Comparing methods with experiment: net moment

### ErCo2Ge2 (I4/mmm)
| source | value | notes |
|---|---|---|
| DFT-r2SCAN | 0.521 μB/atom | calculated |
| HSE12s | 0.596 μB/atom | calculated |
| DFT-PBEsol | 0.495 μB/atom | calculated |
| DFT-HSE06 | 0.593 μB/atom | calculated |
| measured | 1.6 μB | saturation moment per atom, in a saturating field, in the basal plane, 1.85 K, SQUID magnetisation isotherm |

### ThCr2Si2-type LaCo2P2
| source | value | notes |
|---|---|---|
| WC | 0.175 μB/atom | calculated |
| DFT (LDA) | 0.115 μB/atom | calculated |
| DFT-PBEsol | 0.167 μB/atom | calculated |
| RPBE | 0.168 μB/atom | calculated |
| DFT-r2SCAN | 0.227 μB/atom | calculated |
| DFT-HSE06 | 0.359 μB/atom | calculated |
| MN15-L | 0.502 μB/atom | calculated |
| DFT-PBE | 0.178 μB/atom | calculated |
| measured | 0.16 μB | saturation moment per atom |
| measured | 0.156 μB | saturation moment per atom, tetragonal, magnetic measurement |

### YFeCo3B (P6/mmm)
| source | value | notes |
|---|---|---|
| DFT-PBE | 0.751 μB/atom | calculated |
| DFT-r2SCAN | 0 μB/atom | calculated |
| measured | 0.717 μB | saturation moment per atom |

### Ce2Zn6Ge3 (P-62m)
| source | value | notes |
|---|---|---|
| DFT-r2SCAN | 0 μB/atom | calculated |
| measured | 0.1455 μB | saturation moment per atom, 2 K, magnetization at 6 T |